{"compound": "Pb2SnMgTe4", "space_group": "P-1", "method": "hybrid DFT (HSE06)", "lattice parameter a [Å]": 4.473, "cell length b [Å]": 7.748, "lattice parameter c [Å]": 7.784, "calculated density [g/cm^3]": 6.965, "average nearest-neighbor distance [Å]": 3.085, "average distance d_avg from Te to the 6 nearest atoms [Å]": 3.172}
{"compound": "Cu4PtLa", "space_group": "F-43m", "system": "Ga(Pt), site fraction 1/4", "method": "MS1", "density of states within about 0.4 eV of the Fermi energy [states/eV per atom]": 0.443}
{"compound": "MoTa3", "space_group": "P-1", "method": "hybrid DFT (HSE06)", "density of states within about 0.4 eV of the Fermi energy [states/eV per atom]": 0.839}
{"compound": "CsIF", "space_group": "I4/mmm", "system": "(110) face, film thickness 9.3 Å", "method": "PBEsol+D3", "IP [eV]": 5.01}
{"compound": "Ni3CoFe", "space_group": "Cmcm", "system": "(110) face, film thickness 13.8 Å", "method": "DFT (LDA)", "remark": "doubtful: it includes the strain energy of another functional's geometry", "E_surf [J m⁻²]": 3.51}
{"compound": "FeTeO3F", "space_group": "P21/c", "system": "(001) face, film thickness 6.2 Å", "method": "DFT-PBEsol", "remark": "not the ground state", "IP [eV]": 5.20}
{"compound": "Zn3Hg2CdS6", "space_group": "P3m1", "system": "Cd(i) (q = 0), 48-atom supercell, referenced to the pure elements", "method": "DFT (LDA)", "remark": "doubtful: it includes the strain energy of another functional's geometry", "E_f [eV]": 0.65}
{"compound": "Au8NbTi", "space_group": "P4/m", "method": "DFT (r2SCAN)", "atomic volume [Å3/atom]": 17.2}
{"compound": "Bi2LaO4I", "space_group": "P4/mmm", "system": "I(Bi) (q = 0), periodic cell with 32 atoms", "method": "DFT (r2SCAN)", "mean outward relaxation of the nearest neighbours around the defect [Å]": 0.069, "maximum host-atom displacement Δr_max [Å]": 0.092}
{"compound": "BC8 silicon", "system": "Nb(Si), site fraction 1/64", "method": "DFT (LDA)", "remark": "doubtful: it includes the strain energy of another functional's geometry", "energy of substitution [eV]": 1.55}
{"compound": "CuHfSc", "space_group": "I4mm", "system": "(110) face, film thickness 4.4 Å", "method": "hybrid DFT (HSE06)", "work function Φ [eV]": 3.40}
{"compound": "Zr4YO9", "space_group": "P1", "system": "S(O) (site 4 of 9), doped with 5.56% sulfur", "method": "hybrid DFT (HSE06)", "remark": "doubtful: the average over energy may be far from the value at the Fermi level itself, and can even change the other way", "density of states within about 0.4 eV of the Fermi energy [states/eV per atom]": 0.043}
{"compound": "LaBS3", "space_group": "P21/m", "system": "(100) face, film thickness 10.0 Å", "lab value": "bulk LaBS3 (Pna21): band gap 3.18 eV", "method": "HISS", "calculated smallest valence-to-conduction band gap at the same k-point [eV]": 3.138}
{"compound": "Rb2TeO2F4", "space_group": "I4/m", "system": "(101) face, film thickness 10.2 Å", "method": "r2SCAN+D4", "IP [eV]": 6.63}
{"compound": "MoWGe2Si2", "space_group": "Amm2", "system": "(010) face, film thickness 4.6 Å", "method": "DFT-PBEsol", "remark": "doubtful", "density of states within about 0.2 eV of the Fermi energy [states/eV per atom]": 0.697}
{"compound": "rutile SnO2", "space_group": "P42/mnm", "system": "(101) surface, 5.3 Å film", "lab value": "SnO2 (P42/mnm): electron affinity 4.8 eV", "method": "DFT (LDA)", "electron affinity [eV]": 6.61}
{"compound": "NbRh", "space_group": "Pmma", "system": "(110) surface, 3.7 Å film", "method": "DFT (r2SCAN)", "E_surf [J m⁻²]": 2.38}
{"compound": "BiFe2NaO6", "space_group": "R3", "method": "hybrid DFT (HSE06)", "calculated width of the largest electronic gap close to EF [eV]": 0.608, "calculated ε(lowest unoccupied) − ε(highest occupied) [eV]": 0.608, "highest spin moment of any atom [μ_B]": 3.967}
{"compound": "LaH2Cl", "space_group": "R-3m", "system": "2D slab, 3L", "method": "r2SCAN+D4", "mh* (harmonic average over directions) [mₑ]": 0.347}
{"compound": "SrTeO4", "space_group": "I41/a", "system": "neutral Te vacancy, 24-atom cell", "method": "hybrid DFT (HSE06)", "mean outward relaxation of the nearest neighbours around the defect [Å]": -0.501, "maximum host-atom displacement Δr_max [Å]": 0.756}
{"compound": "Ti5HfN5", "space_group": "C2/m", "method": "DFT (LDA)", "density of states within about 0.4 eV of the Fermi energy [states/eV per atom]": 0.479}
{"compound": "TaHf5C2", "space_group": "P3m1", "system": "N(C) (next to 3 Hf and 3 Ta), doped with 25% nitrogen", "method": "DFT-PBEsol", "density of states within about 0.4 eV of the Fermi energy [states/eV per atom]": 0.781}
{"compound": "ZrHf3Sc4N8", "space_group": "R-3m", "system": "P(N) (next to 2 Hf, 3 Sc and 1 Zr), site fraction 1/16", "method": "r2SCAN+SOC", "remark": "doubtful: it includes the strain energy of another functional's geometry", "energy of substitution [eV]": 3.55}
{"compound": "GaInBAs3", "space_group": "Imm2", "system": "Cd(In), site fraction 1/5", "method": "r2SCAN+rVV10", "remark": "doubtful: it includes the strain energy of another functional's geometry", "energy of substitution [eV]": 0.50}
{"compound": "VTi2ZrN4", "space_group": "F222", "system": "Vac(Ti) (q = 0) (site 1 of 2), periodic cell with 32 atoms", "method": "r2SCAN+rVV10", "density of states within about 0.4 eV of the Fermi energy [states/eV per atom]": 0.328, "total spin moment per cell [μ_B]": 0.000, "highest spin moment of any atom [μ_B]": 1.704}
{"compound": "AgTbTe2", "space_group": "P-421m", "method": "DFT-PBEsol", "remark": "not the ground state", "lattice parameter a [Å]": 6.943, "lattice parameter c [Å]": 4.713, "calculated density [g/cm^3]": 7.631, "average nearest-neighbor distance [Å]": 2.889, "minimum nearest-neighbour distance [Å]": 2.862}
{"compound": "Ga2In6As5Sb3", "space_group": "Cm", "method": "hybrid DFT (HSE06)", "calculated width of the largest electronic gap close to EF [eV]": 0.215, "calculated ε(lowest unoccupied) − ε(highest occupied) [eV]": 0.215}
{"compound": "RbHS", "space_group": "Cmcm", "system": "(100) surface, 7.3 Å film", "method": "DFT-PBEsol", "electron affinity [eV]": 1.38}
{"compound": "Cd3HgO4", "space_group": "Pmn21", "system": "(010) surface, 12.7 Å film", "method": "HISS", "calculated E_gap [eV]": 1.60}
{"compound": "A15 SnTa3", "system": "As(Sn), site fraction 1/8", "method": "DFT-PBEsol", "density of states within about 0.4 eV of the Fermi energy [states/eV per atom]": 0.915}
{"compound": "PtTaSe3Te", "space_group": "Cm", "system": "2D slab, 4L", "method": "r2SCAN+SOC", "remark": "doubtful", "work function Φ [eV]": 4.35}
{"compound": "Sn2Si3", "space_group": "Cm", "system": "In(Sn) (site 1 of 4), site fraction 1/12", "method": "vdW-DF3-opt2", "remark": "doubtful: it includes the strain energy of another functional's geometry", "energy of substitution [eV]": 0.27}